Q: What does r²SCAN give for V5CAs3 (#193)?
A: The bulk modulus is 155 GPa.

Q: What does r²SCAN+rVV10 give for intermetallic SrLaGa3 (#63)?
A: The bulk modulus is 50 GPa.

Q: What does r²SCAN+rVV10 give for potassium bismuth selenide (K3BiSe3) (#198)?
A: The bulk modulus is 17 GPa.

Q: What does r²SCAN+rVV10 give for Ge4TeSe3 (R3m)?
A: The bulk modulus is 37 GPa.
In the lab, Ge4TeSe3 (alloy, P63mc) shows a bulk modulus of 20 GPa (synchrotron powder XRD in a diamond anvil cell).

Task: estimate the GGA-PBEsol result for Ir7Ga (Fm-3m).
Answer: bulk modulus 349 GPa

Q: What does r²SCAN give for brannerite-type ZnV2O6 (C2/m)?
A: The bulk modulus is 61 GPa.
Experiment gives it a bulk modulus of 129 GPa (monoclinic ambient phase, 300 K, high-pressure synchrotron powder XRD).

Q: What does r²SCAN give for Mn4Co3 (R-3)?
A: The bulk modulus is 169 GPa.

Q: What does r²SCAN+rVV10 give for SiAs4Se8 (P-4)?
A: The bulk modulus is 18 GPa.

Task: estimate the r²SCAN result for CaMn3P4O14 (#14).
Answer: bulk modulus 92 GPa

Q: What does r²SCAN+rVV10 give for scandium iridium boride (ScIr3B) (#221)?
A: The bulk modulus is 264 GPa.

Q: What does r²SCAN+rVV10 give for SrMo2O11Se2 (#2)?
A: The bulk modulus is 42 GPa.

Q: What does DFT-LDA give for L12 SnPt3 (#221)?
A: The bulk modulus is 246 GPa.